compound	symmetry	system	expt.	method	result
CsRbAgBi	Ama2	-	-	DFT-HSE06	calculated band gap 1.37 eV
K₂Cu(SO₄)Cl₂	Pnma	-	-	r2SCAN+U	electrons per atom (filled shells, K 3p) 6.0; band centre from the valence band top (filled shells, K 3p) -11.26 eV; electrons per atom (filled shells, Cu 3d) 9.3; band centre from the valence band top (filled shells, Cu 3d) -3.18 eV; electrons per atom (filled shells, S 3p) 1.2; band centre from the valence band top (filled shells, S 3p) -6.33 eV
Y₅ZrRh₆	Immm	-	-	DFT-r2SCAN	shear modulus 32.9 GPa; Young's modulus 90.7 GPa; Poisson ratio 0.38; density 8.15 g/cm³; hydrostatic bulk modulus 124 GPa; universal anisotropy index 0.16
ScSn₂	I4₁/amd	119Sn Mössbauer effect	-	DFT-r2SCAN	mean isomer shift against CaSnO3 or SnO2 2.16 mm/s
antiperovskite Li₃HTe	-	-	-	DFT-r2SCAN	calculated band gap 3.42 eV
YbRhSn	P6̄2m	-	-	DFT-r2SCAN	states at the Fermi level per eV per atom of its element (Yb 5d) 0.30; states at the Fermi level per eV per atom of its element (Yb 4f) 1.54; states at the Fermi level per eV per atom of its element (Rh 4d) 0.48; states at the Fermi level per eV per atom of its element (Sn 5s) 0.031; states at the Fermi level per eV per atom of its element (Sn 5p) 0.48
RbCeTeCl₂	Cmcm	-	-	r2SCAN+rVV10	energy above hull 67 meV/atom; cohesive energy 4.26 eV/atom; density 3.97 g/cm³; formation energy with spin-orbit coupling -2.194 eV/atom
Ca₃Pd₂Pt₇	R3̄m	-	-	DFT-r2SCAN	permittivity at 633 nm (ε1) -11; permittivity at 633 nm (ε2) 24
Bi₄SeS₂	R3̄m	-	-	r2SCAN+rVV10	mean Bader charge (Bi) 0.66 e; mean Bader charge (Se) -0.89 e; mean Bader charge (S) -0.87 e
Ag3MnBr7	Cm	-	-	r2SCAN+U+rVV10	mean Bader charge (Ag) 0.60 e; mean Bader charge (Mn) 1.37 e; mean Bader charge (Br) -0.45 e
Ba2Pd5P	I4mm	-	-	DFT-r2SCAN	colour CIELAB (L*) 73; colour CIELAB (a*) -1; colour CIELAB (b*) 6; colour CIELAB (C*) 6
Na₈GeO₆	P6₃cm	-	-	r2SCAN + spin-orbit coupling	valence spin splitting 0.00 meV; conduction spin splitting 0.00 meV
KAmBr₃	Cmcm	-	-	r2SCAN+rVV10	electron density of states mass 0.46 m_e; effective density of conduction states at 300 K 7.7e+18 per cm³; distance to the next conduction band of its spin 0.11 eV; distance to the conduction bottom of the other spin 0.61 eV; hole mass 4.3 m_e; hole density of states mass 8.4 m_e
Sr₂VN₃	Cmce	-	-	r2SCAN shifted to the HSE06 gap	refractive index at 589 nm (along a) 2.76; refractive index at 589 nm (along b) 2.66; refractive index at 589 nm (along c) 2.71
ScTi₂Al	Cmcm	-	-	DFT-r2SCAN	states at the Fermi level per eV per atom of its element (Sc 3d) 0.70; states at the Fermi level per eV per atom of its element (Ti 3d) 0.84; states at the Fermi level per eV per atom of its element (Al 3p) 0.35
AcNiGa₂	Cmmm	-	-	DFT-r2SCAN	interband ε2 (0.5 eV) 48; interband ε2 (0.75 eV) 37; interband ε2 (1 eV) 30; interband ε2 (1.25 eV) 24; interband ε2 (1.5 eV) 22; interband ε2 (2 eV) 15
Heusler Ni₂MnGe	Fm3̄m	-	-	DFT-r2SCAN	mean Bader charge (Ni) -0.31 e; mean Bader charge (Mn) 0.72 e; mean Bader charge (Ge) -0.11 e
NiV2O6	Amm2	-	NiV2O6 (P-1): volume = 10.88 Å³/atom (diffraction)	r2SCAN+U	volume 14.4 Å³ per atom
GaAlBi	P2₁/m	-	-	DFT-r2SCAN	interband ε2 (0.5 eV) 88; interband ε2 (0.75 eV) 76; interband ε2 (1 eV) 72; interband ε2 (1.25 eV) 61; interband ε2 (1.5 eV) 39; interband ε2 (2 eV) 24
CaBiNiO(PO4)2	Pnma	-	-	r2SCAN+U	mean Bader basin volume (Ca) 12.6 Å³; mean Bader basin volume (Bi) 17.1 Å³; mean Bader basin volume (Ni) 9.6 Å³; mean Bader basin volume (P) 2.8 Å³; mean Bader basin volume (O) 15.0 Å³
Sc₃N₂	R3̄m	-	-	DFT-r2SCAN	unscreened plasma energy of free electrons 2.83 eV; least unscreened plasma energy over polarisations 2.04 eV; lowest plasmon 13.46 eV; interband onset 0.42 eV; sunlight absorbed by an opaque piece 59 %; daylight through a 10 nm film 55 %
Y2NiAu3Al4	P-4m2	-	-	DFT-r2SCAN	shear modulus 38.2 GPa; Young's modulus 103 GPa; Poisson ratio 0.35; density 8.31 g/cm³; hydrostatic bulk modulus 114 GPa; universal anisotropy index 0.16
NaLi₂AsI₆	R3	-	-	r2SCAN+rVV10	hole mass (in the ab plane) 2.8 m_e; hole mass (along c) 1.5 m_e
CaIrPd	Imma	-	-	DFT-r2SCAN	volume 18.2 Å³ per atom
VCrB₄	Immm	-	-	DFT-r2SCAN	bulk modulus 234 GPa
K₂AuI	P2₁/m	-	-	r2SCAN+rVV10	electron mass (along b) 0.26 m_e; electron mass (along a) 0.61 m_e; electron mass (normal to the ab plane) 28 m_e
Sr₂CuIn₈	P4/mmm	-	-	DFT-r2SCAN	energy of formation -0.30 eV per atom
RhIrZn2	Fm-3m	-	-	DFT-r2SCAN	absorption of a small sphere in water (400 to 700 nm) 21 μm²/μm³; absorption of a small sphere in water (700 to 1350 nm) 5.9 μm²/μm³
Sc₂Mg₃Pt₄	C2/m	-	-	DFT-r2SCAN	interband ε2 (3 eV) 8.6; interband ε2 (5 eV) 8.2
α-tricadmium tellurate	-	-	-	DFT-r2SCAN	distance to the next valence band 0.00 eV
Ga(SeH)Se	Pna2₁	-	-	DFT-r2SCAN	nearest neighbours (H–Se) 1.48 Å; nearest neighbours (Ga–Se) 2.34 Å
AgInHfS3	Cmcm	-	-	DFT-r2SCAN	distance to the next valence band 0.69 eV